DFT results

Formula  Symmetry  System  experimental value  Theory  Remark  Result
monoclinic LiVO4H2  C2  (10-1) surface plane  -  r²SCAN+rVV10  -  surface energy 0.36 J/m²
trigonal Al2CoTe4  P-3m1  (0001) surface plane  -  r²SCAN+rVV10  -  surface energy 0.12 J/m²
Fe2Co4IrPt8Al  P4/mmm  -  -  r2SCAN  -  bulk modulus 227 GPa
L12 Co3Ta  -  H interstitial (H_{i})  -  r2SCAN  -  binding energy of one added H atom 0.28 eV; volume that one added H atom takes up 1.0 Å³; change of the cell's net moment with one H atom added -0.98 μB; net moment lost on adding one H atom 0.98 μB
Ag2HgSiO4  Fmm2  (010) surface  -  r2SCAN  -  surface energy 0.44 J/m²
orthorhombic OsSeS  Pca21  -  -  r2SCAN  -  volume 16.3 Å³ per atom
orthorhombic Ta2BaO6  Pbam  -  -  r2SCAN  -  electronic permittivity 4.51; lowest optical vibration at Γ 51 cm⁻¹; highest vibration at Γ, with the longitudinal shift 851 cm⁻¹
monoclinic TiLi2K2O4  P21/c  -  -  the study of doping limits (r²SCAN, against HSE06's band edges)  -  n-type doping limit below the conduction-band bottom 1.06 eV
monoclinic RuTiGa14Bi8O36  P2  -  -  r²SCANh  -  energy of formation -1.86 eV per atom
cubic NbRaO3  Pm-3m  (310) surface plane  -  r²SCAN+rVV10  -  work function 2.42 eV
trigonal Zn2MgTe2Se  P3m1  H interstitial (H_{i})  -  the study of a defect (r²SCAN+rVV10, against HSE06's band edges)  -  defect's formation energy in mid-gap, under the growth that favours it 1.57 eV
monoclinic VScO4  C2/m  -  VScO4 (I41/amd): optical gap = 3.49 eV (77 K, lowest band of the luminescence excitation spectrum)  HSE06  -  theoretical least direct gap 3.85 eV
cubic NbCsO3  Fd-3m  -  -  r²SCAN+rVV10  -  net moment 0.00 μB per atom
triclinic BaPbAl4O14B4  P-1  -  -  r2SCAN  -  bulk modulus 51 GPa
hexagonal Y6Ge17  P63/mcm  -  -  r2SCAN  -  energy of formation -0.41 eV per atom
TlPb7Te8  Fm-3m  -  -  r²SCAN+rVV10  -  theoretical band gap 0.00 eV
orthorhombic BiSe  Cmcm  -  BiSe (Fm-3m): volume = 26.87 Å³/atom (diffraction)  r²SCAN+D4  -  volume 27.7 Å³ per atom
monoclinic Rh2Sc5  C2/c  (311) surface plane  -  r2SCAN  -  surface energy 1.38 J/m²
tetragonal Ti5Si4  P41212  (101) surface plane  -  r2SCAN  -  work function 4.58 eV
Mn3In2Cl8  C2/m  -  -  r²SCAN+rVV10  -  shear modulus 5 GPa; Young's modulus 14 GPa
monoclinic RuTiCuO6  Pc  -  -  r2SCAN  the magnetic order is undecided  largest atomic moment 1.17 μB; magnetisation 0.13 T
CuBS2  P41212  -  CuBS2 (I-42d): optical gap = 3.61 eV (at an unstated temperature, by diffuse reflectance, on a powder)  HSE06  -  theoretical band gap 2.90 eV
orthorhombic NiScEr  Pnma  -  -  r2SCAN  4f moments left out  net moment 0.00 μB per atom
orthorhombic WAl2O6  Pbcn  -  -  r²SCAN+U  -  theoretical band gap 3.15 eV
Sc4Ti9C11  C2/m  -  -  r2SCAN  -  density 4.36 g/cm³; energy above competing phases 25 meV/atom; states at Fermi level 0.19 per eV per atom
orthorhombic Rh2KSb2  Pnma  -  -  r²SCAN+rVV10  -  net moment 0.00 μB per atom
orthorhombic Pt2Ni3Fe  Cmmm  -  -  r2SCAN  -  density 13.73 g/cm³; energy above competing phases 4 meV/atom; cohesive energy 5.21 eV/atom; states at Fermi level 0.56 per eV per atom
triclinic FeSi22O48P  P1  -  -  PBE0  the magnetic order is undecided  net moment 0.07 μB per atom
cubic PtMg3  Pm-3m  (110) surface plane  -  r2SCAN  -  surface energy 0.75 J/m²
monoclinic Ir2K6O9  P21/c  -  -  r2SCAN  -  energy of formation -1.35 eV per atom
trigonal Ta2Zn4O9  P-3c1  -  -  HSE06  -  theoretical least direct gap 4.87 eV; theoretical band gap with spin-orbit coupling 4.77 eV
tetragonal Ca2Ge7O16  P-4b2  Ru interstitial (Ru_{i})  -  r²SCAN, against HSE06's band edges  -  defect's donor level, below the conduction-band bottom 1.24 eV; defect's deepest level, from the nearer band edge 1.95 eV